Simulation summary

MACE-MPA-0 (machine-learned potential) predicts that Fe<sub>3</sub>CoPt<sub>4</sub> (space group C2/m) (remark: without LO-TO splitting) has a highest phonon wavenumber at q = 0 (without LO–TO splitting) of 213 cm-1.

PBEsol predicts that Ta<sub>2</sub>W<sub>3</sub>Co<sub>4</sub> (space group P-3m1) (remark: without LO-TO splitting) has a highest phonon wavenumber at q = 0 (without LO–TO splitting) of 202 cm-1.

r2SCAN gives MgTaAu6 (space group P4/mmm) (remark: without LO-TO splitting) a highest phonon wavenumber at q = 0 (without LO–TO splitting) of 207 cm-1.

PBEsol gives Zr3VC3N (space group R3m) (remark: without LO-TO splitting) a highest phonon wavenumber at q = 0 (without LO–TO splitting) of 662 cm-1.

PET-MAD-S 1.6 (machine-learned potential) predicts that LaPtAuGa<sub>2</sub> (space group P4/nmm) (remark: without LO-TO splitting) has a highest phonon wavenumber at q = 0 (without LO–TO splitting) of 196 cm-1.

PBEsol predicts that Li<sub>2</sub>CN<sub>2</sub> (space group I4/mmm) (+1% biaxial strain in the (001) plane) (remark: without LO-TO splitting) has a highest phonon wavenumber at q = 0 (without LO–TO splitting) of 2065 cm-1. As measured, unstrained Li2CN2 (I4/mmm) has a highest zone-centre phonon of 2035 cm⁻¹ (powder, diffuse-reflectance FTIR).

PBEsol predicts that Sc<sub>2</sub>AuAl (space group P4/mmm) (remark: without LO-TO splitting) has a highest phonon wavenumber at q = 0 (without LO–TO splitting) of 263 cm-1.

EAM (force field) predicts that PtAu<sub>2</sub>Cu<sub>4</sub> (space group Cmmm) (remark: doubtful: it relaxed to a cell whose proportions differ from the given one's by over 8%; without LO-TO splitting) has a highest phonon wavenumber at q = 0 (without LO–TO splitting) of 234 cm-1.

MACE-MPA-0 (machine-learned potential) gives Ge<sub>2</sub>STe (space group R3m) (+0.75% biaxial strain in the (0001) plane) (remark: without LO-TO splitting) a highest phonon wavenumber at q = 0 (without LO–TO splitting) of 201 cm-1.

GFN1-xTB (tight binding) gives Pb<sub>4</sub>HgSe<sub>5</sub> (space group I4/mmm) (remark: without LO-TO splitting) a highest phonon wavenumber at q = 0 (without LO–TO splitting) of 182 cm-1.

CHGNet 0.3.0 (machine-learned potential) gives Sc<sub>2</sub>Ti<sub>2</sub>O<sub>7</sub> (space group Fd-3m) (remark: without LO-TO splitting) a highest phonon wavenumber at q = 0 (without LO–TO splitting) of 766 cm-1.

MACE-MPA-0 (machine-learned potential) predicts that SrPtGa (space group P2<sub>1</sub>3) (remark: without LO-TO splitting) has a highest phonon wavenumber at q = 0 (without LO–TO splitting) of 203 cm-1.

PET-MAD-S 1.6 (machine-learned potential) gives NaMg<sub>2</sub>Zn<sub>2</sub>Bi<sub>3</sub> (space group R-3m) (remark: without LO-TO splitting) a highest phonon wavenumber at q = 0 (without LO–TO splitting) of 291 cm-1.

PET-MAD-S 1.6 (machine-learned potential) predicts that MgSn<sub>2</sub>CdTe<sub>4</sub> (space group P2/m) (remark: without LO-TO splitting) has a highest phonon wavenumber at q = 0 (without LO–TO splitting) of 178 cm-1.

MACE-MPA-0 (machine-learned potential) predicts that CdSc<sub>2</sub>SiO<sub>6</sub> (space group R3) (remark: without LO-TO splitting) has a highest phonon wavenumber at q = 0 (without LO–TO splitting) of 722 cm-1.

MEAM (force field) gives Mn<sub>3</sub>Fe<sub>2</sub>Ni<sub>2</sub> (space group R3m) (remark: without LO-TO splitting) a highest phonon wavenumber at q = 0 (without LO–TO splitting) of 253 cm-1.

EAM (force field) predicts that WAu<sub>5</sub> (space group Cmmm) (remark: doubtful: it relaxed to a cell whose proportions differ from the given one's by over 8%; without LO-TO splitting) has a highest phonon wavenumber at q = 0 (without LO–TO splitting) of 127 cm-1.

PET-OMAD-S (machine-learned potential) gives Ga<sub>3</sub>AlBSb<sub>5</sub> (space group R3m) (remark: without LO-TO splitting) a highest phonon wavenumber at q = 0 (without LO–TO splitting) of 538 cm-1.

SevenNet-l3i5 (machine-learned potential) gives NbMoCr<sub>2</sub>N<sub>2</sub> (space group P4mm) (remark: without LO-TO splitting) a highest phonon wavenumber at q = 0 (without LO–TO splitting) of 601 cm-1.

PET-OMAD-S (machine-learned potential) gives Ga<sub>2</sub>Sb<sub>4</sub>P<sub>5</sub>As (space group P3m1) (remark: without LO-TO splitting) a highest phonon wavenumber at q = 0 (without LO–TO splitting) of 386 cm-1.

PET-OMat-S (machine-learned potential) predicts that Pt<sub>5</sub>AuP (space group P4/mmm) (remark: without LO-TO splitting) has a highest phonon wavenumber at q = 0 (without LO–TO splitting) of 310 cm-1.

rVV10 gives Ga<sub>2</sub>Sc<sub>2</sub>Se<sub>3</sub>Te<sub>3</sub> (space group P2/m) (remark: without LO-TO splitting) a highest phonon wavenumber at q = 0 (without LO–TO splitting) of 270 cm-1.

MACE-MPA-0 (machine-learned potential) gives TlNa<sub>2</sub>AgO<sub>2</sub> (space group I4/mmm) (remark: without LO-TO splitting) a highest phonon wavenumber at q = 0 (without LO–TO splitting) of 431 cm-1.

r2SCAN gives WRu2Zn (space group P4/mmm) (remark: without LO-TO splitting) a highest phonon wavenumber at q = 0 (without LO–TO splitting) of 220 cm-1.